trigonal Mo$_{2}$Ru$_{3}$ intermetallic [P$\bar{3}$m1, no. 164]; r2SCAN; lattice parameter a: 2.730 angstrom; unit-cell edge length c: 22.46 angstrom; D$_{calc}$: 11.34 g/cm3; mean nearest-neighbour distance: 2.672 angstrom; shortest center-to-vertex distance in the Mo coordination polyhedron: 2.697 angstrom; longest Mo bond length in the first coordination shell: 2.947 angstrom
rhombohedral tantalum niobium vanadium nitride TaNb$_{2}$V$_{2}$N$_{5}$ [R3m, no. 160]; PBE; lattice parameter a: 3.043 angstrom; unit-cell edge length c: 37.37 angstrom; D$_{calc}$: 8.953 g/cm3; mean nearest-neighbour distance: 2.138 angstrom; shortest center-to-vertex distance in the Ta coordination polyhedron: 2.171 angstrom; longest Ta bond length in the first coordination shell: 2.174 angstrom
Ni2HgSi [P4/mmm], at 4 GPa; PBE; lattice parameter a: 2.832 angstrom; unit-cell edge length c: 6.584 angstrom; D$_{calc}$: 10.88 g/cm3; mean nearest-neighbour distance: 2.486 angstrom; shortest center-to-vertex distance in the Ni coordination polyhedron: 2.370 angstrom; longest Ni bond length in the first coordination shell: 2.848 angstrom
Ni2GeSi [Pmc21], -2.4% uniaxial strain along [100]; PBEsol; lattice parameter a: 3.338 angstrom; lattice constant b: 5.677 angstrom; unit-cell edge length c: 5.252 angstrom; D$_{calc}$: 7.279 g/cm3; mean nearest-neighbour distance: 2.291 angstrom; shortest center-to-vertex distance in the Si coordination polyhedron: 2.267 angstrom
monoclinic platinum titanium silicide Pt$_{4}$TiSi$_{3}$ [Pm, no. 6], (010)-plane biaxial strain: -2.4%; PBEsol; lattice parameter a: 5.609 angstrom; lattice constant b: 3.816 angstrom; unit-cell edge length c: 5.703 angstrom; D$_{calc}$: 12.44 g/cm3; mean nearest-neighbour distance: 2.415 angstrom; shortest center-to-vertex distance in the Pt coordination polyhedron: 2.354 angstrom
α-trisilicon tetranitride; PBE; lattice parameter a: 7.809 angstrom; unit-cell edge length c: 5.660 angstrom; D$_{calc}$: 3.117 g/cm3; mean nearest-neighbour distance: 1.739 angstrom; shortest center-to-vertex distance in the N coordination polyhedron: 1.733 angstrom; longest N bond length in the first coordination shell: 1.761 angstrom; vs experiment: a = 7.75, c = 5.618 Å (α), density 3.2 g/cm³ (α, ceramic, hot pressed)
monoclinic indium gallium aluminum nitride In$_{2}$Ga$_{3}$AlN$_{6}$ [Cm, no. 8], (001)-plane biaxial strain: -1.5%; PBEsol; lattice parameter a: 11.88 angstrom; lattice constant b: 3.225 angstrom; unit-cell edge length c: 7.944 angstrom; D$_{calc}$: 6.205 g/cm3; mean nearest-neighbour distance: 1.950 angstrom; shortest center-to-vertex distance in the Ga coordination polyhedron: 1.927 angstrom
BeSO4 [I-4]; r2SCAN; lattice parameter a: 4.493 angstrom; unit-cell edge length c: 6.914 angstrom; D$_{calc}$: 2.500 g/cm3; mean nearest-neighbour distance: 1.497 angstrom; vs experiment: a = 4.49, c = 6.9 Å (diffraction), density 2.43 g/cm³
SiGe2N4 [P21/m], +1% biaxial strain in the (001) plane; r2SCAN; lattice parameter a: 7.956 angstrom; lattice constant b: 3.050 angstrom; unit-cell edge length c: 7.877 angstrom; D$_{calc}$: 4.603 g/cm3; mean nearest-neighbour distance: 1.780 angstrom; shortest center-to-vertex distance in the N coordination polyhedron: 1.726 angstrom
tetragonal NiAg$_{2}$Cu$_{4}$ intermetallic [I4mm, no. 107]; PBEsol; lattice parameter a: 2.763 angstrom; unit-cell edge length c: 23.25 angstrom; D$_{calc}$: 9.894 g/cm3; mean nearest-neighbour distance: 2.504 angstrom; shortest center-to-vertex distance in the Ni coordination polyhedron: 2.422 angstrom; longest Ni bond length in the first coordination shell: 2.424 angstrom
tetragonal LiSbHf$_{2}$O$_{6}$ [I$\bar{4}$2m, no. 121], 2 GPa; PBEsol; lattice parameter a: 5.535 angstrom; unit-cell edge length c: 8.131 angstrom; D$_{calc}$: 7.754 g/cm3; mean nearest-neighbour distance: 2.123 angstrom; shortest center-to-vertex distance in the Li coordination polyhedron: 2.555 angstrom; longest Li bond length in the first coordination shell: 2.768 angstrom
ScAlGa2N4 [R3m], +1.6% biaxial strain in the (0001) plane; PBE; lattice parameter a: 3.092 angstrom; unit-cell edge length c: 29.43 angstrom; D$_{calc}$: 5.466 g/cm3; mean nearest-neighbour distance: 2.146 angstrom; shortest center-to-vertex distance in the Al coordination polyhedron: 2.111 angstrom; longest Al bond length in the first coordination shell: 2.119 angstrom
trigonal scandium indium gallium nitride Sc$_{3}$InGa$_{2}$N$_{6}$ [P3m1, no. 156], (0001)-plane biaxial strain: -3.6%; r2SCAN; lattice parameter a: 3.040 angstrom; unit-cell edge length c: 15.46 angstrom; D$_{calc}$: 6.352 g/cm3; mean nearest-neighbour distance: 2.158 angstrom; shortest center-to-vertex distance in the Sc coordination polyhedron: 2.181 angstrom; longest Sc bond length in the first coordination shell: 2.200 angstrom
PbZnNCl [P3m1]; rev-vdW-DF2; lattice parameter a: 3.587 angstrom; unit-cell edge length c: 8.165 angstrom; D$_{calc}$: 5.879 g/cm3; mean nearest-neighbour distance: 2.126 angstrom; shortest center-to-vertex distance in the Cl coordination polyhedron: 2.448 angstrom; longest Cl bond length in the first coordination shell: 2.448 angstrom
orthorhombic titanium niobium silicide TiNbSi$_{4}$ [Pmma, no. 51]; r2SCAN; lattice parameter a: 3.573 angstrom; lattice constant b: 3.531 angstrom; unit-cell edge length c: 13.83 angstrom; D$_{calc}$: 4.816 g/cm3; mean nearest-neighbour distance: 2.502 angstrom; shortest center-to-vertex distance in the Si coordination polyhedron: 2.383 angstrom
tetragonal bismuth(III) oxybromide; PBE+D3(BJ); lattice parameter a: 3.936 angstrom; unit-cell edge length c: 8.112 angstrom; D$_{calc}$: 8.056 g/cm3; mean nearest-neighbour distance: 2.620 angstrom; shortest center-to-vertex distance in the Br coordination polyhedron: 3.183 angstrom; longest Br bond length in the first coordination shell: 4.072 angstrom; vs experiment: a = 3.926, c = 8.103 Å (PbFCl type, 298 K), density 8.08 g/cm³ (tetragonal, 298 K)
monoclinic ordered Sn$_{0.5}$Si$_{0.5}$O$_{2}$ [P2$_{1}$, no. 4], (001)-plane biaxial strain: +3%; PBEsol; lattice parameter a: 5.414 angstrom; lattice constant b: 9.117 angstrom; unit-cell edge length c: 5.277 angstrom; D$_{calc}$: 3.113 g/cm3; mean nearest-neighbour distance: 1.677 angstrom; shortest center-to-vertex distance in the Si coordination polyhedron: 1.615 angstrom
tetragonal HfCdAs$_{2}$O$_{8}$ [I$\bar{4}$m2, no. 119], (001)-plane biaxial strain: -1.6%; PBEsol; lattice parameter a: 6.771 angstrom; unit-cell edge length c: 6.233 angstrom; D$_{calc}$: 6.610 g/cm3; mean nearest-neighbour distance: 1.782 angstrom; shortest center-to-vertex distance in the O coordination polyhedron: 1.704 angstrom; longest O bond length in the first coordination shell: 1.710 angstrom
wurtzite InAs [P63mc]; r2SCAN; lattice parameter a: 4.310 angstrom; unit-cell edge length c: 7.083 angstrom; D$_{calc}$: 5.529 g/cm3; mean nearest-neighbour distance: 2.643 angstrom; vs experiment: a = 4.274 Å (wurtzite); InAs (phase not stated): density 5.67 g/cm³ (single crystal, 4 K)
nitratine (nitrate of soda) [R$\bar{3}$c, no. 167]; PBE; lattice parameter a: 5.163 angstrom; unit-cell edge length c: 17.04 angstrom; D$_{calc}$: 2.153 g/cm3; mean nearest-neighbour distance: 1.503 angstrom; shortest center-to-vertex distance in the N coordination polyhedron: 1.268 angstrom; longest N bond length in the first coordination shell: 1.268 angstrom; vs experiment: a = 5.066, c = 16.593 Å (120 K, neutron diffraction), density 2.3 g/cm³ (soda nitre)
hexagonal MgLaTl intermetallic [P$\bar{6}$2m, no. 189], +1.6% [11$\bar{2}$0] uniaxial strain; PBEsol; lattice parameter a: 7.762 angstrom; unit-cell edge length c: 4.761 angstrom; D$_{calc}$: 7.304 g/cm3; mean nearest-neighbour distance: 3.106 angstrom; shortest center-to-vertex distance in the Mg coordination polyhedron: 2.991 angstrom; longest Mg bond length in the first coordination shell: 3.756 angstrom; vs experiment: unstrained MgLaTl (P-62m): a = 7.813, c = 4.778 Å (diffraction)
monoclinic indium silver oxide In$_{3}$Ag$_{5}$O$_{4}$ [C2/m, no. 12], 2 GPa; PBE; lattice parameter a: 11.47 angstrom; lattice constant b: 7.644 angstrom; unit-cell edge length c: 6.226 angstrom; D$_{calc}$: 6.714 g/cm3; mean nearest-neighbour distance: 2.123 angstrom; shortest center-to-vertex distance in the In coordination polyhedron: 2.218 angstrom
hexagonal Co$_{6}$ZrSi$_{2}$Ge$_{4}$ [P$\bar{6}$m2, no. 187]; LDA; lattice parameter a: 4.916 angstrom; unit-cell edge length c: 7.541 angstrom; D$_{calc}$: 8.329 g/cm3; mean nearest-neighbour distance: 2.381 angstrom
Au4PbGeP4 [Amm2]; PBE; lattice parameter a: 11.22 angstrom; lattice constant b: 3.254 angstrom; unit-cell edge length c: 11.46 angstrom; D$_{calc}$: 9.457 g/cm3; mean nearest-neighbour distance: 2.378 angstrom; shortest center-to-vertex distance in the P coordination polyhedron: 2.203 angstrom
Al2GaInN4 [P-42m, tetragonal]; PBE; lattice parameter a: 4.598 angstrom; unit-cell edge length c: 4.593 angstrom; D$_{calc}$: 5.037 g/cm3; mean nearest-neighbour distance: 1.960 angstrom; shortest center-to-vertex distance in the In coordination polyhedron: 2.129 angstrom; longest In bond length in the first coordination shell: 2.129 angstrom
rhombohedral SrCu$_{2}$Ga intermetallic [R$\bar{3}$m, no. 166], -1% [0001] uniaxial strain; r2SCAN; lattice parameter a: 4.250 angstrom; unit-cell edge length c: 15.79 angstrom; D$_{calc}$: 5.737 g/cm3; mean nearest-neighbour distance: 2.604 angstrom; shortest center-to-vertex distance in the Cu coordination polyhedron: 2.478 angstrom; longest Cu bond length in the first coordination shell: 2.551 angstrom; vs experiment: unstrained SrCu2Ga (R-3m): a = 4.271, c = 15.925 Å (diffraction)
rhombohedral yttrium monoaluminate [R$\bar{3}$c, no. 167], (0001)-plane biaxial strain: +1%; PBEsol; lattice parameter a: 5.309 angstrom; unit-cell edge length c: 12.53 angstrom; D$_{calc}$: 5.337 g/cm3; mean nearest-neighbour distance: 1.968 angstrom; shortest center-to-vertex distance in the O coordination polyhedron: 1.900 angstrom; longest O bond length in the first coordination shell: 1.900 angstrom; vs experiment: unstrained YAlO3 (perovskite, Pnma): density 5.37 g/cm³ (single crystal)
monoclinic tin platinum selenide SnPtSe$_{4}$ [P2/m, no. 10], (100)-plane biaxial strain: +0.5%; r²SCAN+D3(BJ); lattice parameter a: 5.717 angstrom; lattice constant b: 3.800 angstrom; unit-cell edge length c: 6.550 angstrom; D$_{calc}$: 7.350 g/cm3; mean nearest-neighbour distance: 2.556 angstrom; shortest center-to-vertex distance in the Sn coordination polyhedron: 2.680 angstrom
rhombohedral ordered Sc$_{0.5}$Ga$_{0.5}$N [R$\bar{3}$m, no. 166]; PBEsol; lattice parameter a: 3.105 angstrom; unit-cell edge length c: 14.75 angstrom; D$_{calc}$: 5.770 g/cm3; mean nearest-neighbour distance: 2.162 angstrom
beta-dimolybdenum nitride, (001)-plane biaxial strain: +3%; PBEsol; lattice parameter a: 4.342 angstrom; unit-cell edge length c: 7.717 angstrom; D$_{calc}$: 9.400 g/cm3; mean nearest-neighbour distance: 2.049 angstrom; shortest center-to-vertex distance in the N coordination polyhedron: 2.049 angstrom; longest N bond length in the first coordination shell: 2.174 angstrom; vs experiment: unstrained Mo2N (tetragonal, I41/amd): a = 4.21, c = 8.06 Å; unstrained Mo2N (β, tetragonal, I41/amd): density 9.3 g/cm³
In4TeSeS2 [P3m1], P3m1 configuration, 25% heteroatomic pairs; PBE+D3(BJ); lattice parameter a: 4.031 angstrom; unit-cell edge length c: 33.31 angstrom; D$_{calc}$: 5.171 g/cm3; mean nearest-neighbour distance: 2.650 angstrom
monoclinic cobalt palladium silicide CoPdSi$_{2}$ [P2$_{1}$, no. 4], +3% [010] uniaxial strain; PBEsol; lattice parameter a: 4.548 angstrom; lattice constant b: 4.750 angstrom; unit-cell edge length c: 4.547 angstrom; D$_{calc}$: 7.493 g/cm3; mean nearest-neighbour distance: 2.379 angstrom; shortest center-to-vertex distance in the Si coordination polyhedron: 2.357 angstrom